Calculations on FrMnF₃ (No. 221) with HSE06 yield an a-axis lattice constant of 4.395 Å.
Calculations on a Tl-on-In substitution (site 1 of 2) in In₃GaAl₂Sb₆ (No. 3) (1 in every 6 substituted) with r2SCAN yield an a-axis lattice constant of 6.360 Å, a b-axis lattice constant of 6.390 Å, a cell length c of 10.03 Å, a doped-site bond distance d_avg, averaged over the 4 nearest neighbours of 2.856 Å and an atomic volume change ΔΩ/Ω0 of 0.461 %.
Calculations on a N-on-C substitution in Cr₂₃C₆ (No. 225) (1 in every 6 substituted) with r2SCAN yield an a-axis lattice constant of 10.47 Å, a doped-site bond distance d_avg, averaged over the 8 nearest neighbours of 2.078 Å and an atomic volume change ΔΩ/Ω0 of -0.265 %.
With HSE06, we obtain for orthorhombic lanthanum yttriate an a-axis lattice constant of 6.068 Å, a b-axis lattice constant of 8.531 Å, a cell length c of 5.864 Å, a D_calc of 6.035 g/cm3, an average nearest-neighbor distance ⟨dNN⟩ of 2.271 Å and a shortest interatomic distance of 2.234 Å. Experiment gives LaYO3 (Pnma) a = 6.086, b = 8.511, c = 5.89 Å (powder, diffraction, on the paper's own axes).
With PBEsol, we obtain for Rh substituting for Ru in RuO2 (P42/mnm) (1 in 8) an a-axis lattice constant of 4.468 Å, a cell length c of 3.090 Å, a doped-site bond distance d_avg, averaged over the 6 nearest neighbours of 1.990 Å and an atomic volume change ΔΩ/Ω0 of 0.010 %.
With r2SCAN, we obtain for Zn₂SiGeP₄ (No. 82) an a-axis lattice constant of 5.412 Å and a cell length c of 10.60 Å.
With PBEsol, we obtain for a B-on-N substitution (site 1 of 2) in β-chromium heminitride (No. 162) (doped with 16.7% boron) an a-axis lattice constant of 4.765 Å, a cell length c of 4.344 Å, a doped-site bond distance d_avg, averaged over the 6 nearest neighbours of 1.963 Å and an atomic volume change ΔΩ/Ω0 of 1.644 %.
Calculations on an In-on-Zn substitution in Cu₂ZnSiSe₂Te₂ (No. 5) (doped with 16.7% indium) with r2SCAN yield an a-axis lattice constant of 12.76 Å, a b-axis lattice constant of 5.821 Å, a cell length c of 5.796 Å and an atomic volume change ΔΩ/Ω0 of 1.699 %.
Calculations on a La-on-Sc substitution in Sc₄TiN₄ (No. 87) (1 in every 16 substituted) with r2SCAN yield an a-axis lattice constant of 7.069 Å, a cell length c of 4.573 Å, a doped-site bond distance d_avg, averaged over the 5 nearest neighbours of 2.439 Å and an atomic volume change ΔΩ/Ω0 of 3.190 %.
With r2SCAN, we obtain for ordered Si₀.₅Ge₀.₃₁₂₅Sn₀.₁₈₇₅ (No. 156) an a-axis lattice constant of 4.032 Å and a cell length c of 26.65 Å.
Calculations on Hf₄GeC₂P (No. 187) with r2SCAN yield an a-axis lattice constant of 3.363 Å and a cell length c of 12.68 Å.
Calculations on ZrNi₂Ge₃ (No. 139) with r2SCAN yield an a-axis lattice constant of 3.917 Å and a cell length c of 23.91 Å.
With HSE06, we obtain for Ti₅Pt₅Ge₂Si₃ (No. 44) an a-axis lattice constant of 4.157 Å, a b-axis lattice constant of 20.79 Å and a cell length c of 5.883 Å.
With PBEsol, we obtain for a W-on-vanadium substitution in Cs₂AgVS₄ (No. 70) (1 in every 4 substituted) an a-axis lattice constant of 5.747 Å, a b-axis lattice constant of 13.97 Å, a cell length c of 24.04 Å, a doped-site bond distance d_avg, averaged over the 4 nearest neighbours of 2.234 Å and an atomic volume change ΔΩ/Ω0 of 0.914 %.
Calculations on CuCdGaS₃ (No. 8) with HSE06 yield an a-axis lattice constant of 6.792 Å, a b-axis lattice constant of 11.67 Å, a cell length c of 6.809 Å, a D_calc of 4.501 g/cm3, an average nearest-neighbor distance ⟨dNN⟩ of 2.324 Å and a lattice angle β of the conventional cell of 110.8 deg.
Calculations on a Zn-on-Ag substitution in AgAuTe (No. 12) (1 in every 8 substituted) with PBEsol yield an a-axis lattice constant of 7.453 Å, a b-axis lattice constant of 6.635 Å, a cell length c of 5.661 Å, a doped-site bond distance d_avg, averaged over the 8 nearest neighbours of 2.808 Å and an atomic volume change ΔΩ/Ω0 of -0.449 %.
With HSE06, we obtain for a S-on-O substitution (site 5 of 5) in Li₄TeO₅ (No. 2) (1 in every 20 substituted) an a-axis lattice constant of 5.182 Å, a b-axis lattice constant of 5.305 Å, a cell length c of 7.832 Å, a doped-site bond distance d_avg, averaged over the 6 nearest neighbours of 2.363 Å and an atomic volume change ΔΩ/Ω0 of 5.174 %.
Calculations on a W-on-Hg substitution in Cu₂HgSnTe₄ (No. 121) (1 in every 4 substituted) with r2SCAN yield an a-axis lattice constant of 6.265 Å, a cell length c of 12.30 Å, a doped-site bond distance d_avg, averaged over the 4 nearest neighbours of 2.606 Å and an atomic volume change ΔΩ/Ω0 of -0.360 %.
Calculations on a Pb-on-Ta substitution (next to 6 C) in TaNbCN (No. 156) (1 in every 12 substituted) with r2SCAN yield an a-axis lattice constant of 3.040 Å, a cell length c of 16.56 Å, a doped-site bond distance d_avg, averaged over the 6 nearest neighbours of 2.358 Å and an atomic volume change ΔΩ/Ω0 of 1.517 %.
With HSE06, we obtain for Sr₆SeTe₅ (No. 12) an a-axis lattice constant of 8.119 Å, a b-axis lattice constant of 14.06 Å, a cell length c of 8.116 Å, a D_calc of 4.724 g/cm3, an average nearest-neighbor distance ⟨dNN⟩ of 3.260 Å and a lattice angle β of the conventional cell of 109.5 deg.
With r2SCAN+rVV10, we obtain for NbNi₂Te₂Se (No. 2) an a-axis lattice constant of 3.566 Å, a b-axis lattice constant of 7.489 Å and a cell length c of 10.04 Å.
Calculations on Ag3In5 (Pmm2) with PBEsol yield an a-axis lattice constant of 3.136 Å, a b-axis lattice constant of 4.591 Å and a cell length c of 12.35 Å.
Calculations on Sc₃PdAl₃Si₂ (No. 189) with r2SCAN yield an a-axis lattice constant of 6.607 Å, a cell length c of 4.062 Å, a D_calc of 4.092 g/cm3, an average nearest-neighbor distance ⟨dNN⟩ of 2.633 Å and a shortest interatomic distance of 2.553 Å.
With r2SCAN, we obtain for PdCu₂Se₄ (No. 74) an a-axis lattice constant of 7.114 Å, a b-axis lattice constant of 7.323 Å and a cell length c of 10.64 Å.